| crystal | space group | case | experiment | functional | mean atomic volume [A^3/atom] |
|---|---|---|---|---|---|
| ZrTaCN | Pmm2 | - | - | HSE | 11.4 |
| NiV$_{2}$Si$_{2}$ | P4/mbm | - | - | DFT-LDA | 12.1 |
| Cd$_{3}$Mg$_{2}$S$_{5}$ | R$\bar{3}$m | - | - | HSE | 19.2 |
| GaInS$_{2}$ | I4/mcm | - | - | GGA-PBEsol | 22.3 |
| RhSrSi$_{3}$ | I4mm | - | - | GGA-PBEsol | 17.7 |
| Zn$_{4}$HgCdSe$_{6}$ | P3m1 | - | - | PET-OMat-S+D3(BJ) (machine-learned potential) | 24.7 |
| ZnBe$_{3}$Se$_{4}$ | P$\bar{4}$3m | at 12 GPa | - | GGA-PBEsol | 16.1 |
| Nb2Ge | P-62m | - | - | r2SCAN-L | 17.2 |
| GaGeO$_{3}$ | P$\bar{3}$1m | -1.2% uniaxial strain along [11-20] | - | GGA-PBEsol | 12.5 |
| Ga$_{4}$InP$_{4}$Sb | R3m | - | - | r²SCAN | 22.8 |
| Se$_{2}$I | C2/m | - | - | PET-MAD-S 1.6+D3(BJ) (machine-learned potential) | 31.6 |
| 3R-GaCuO$_{2}$ | - | - | volume = 11.32 Å³/atom (diffraction) | HSE12s | 10.8 |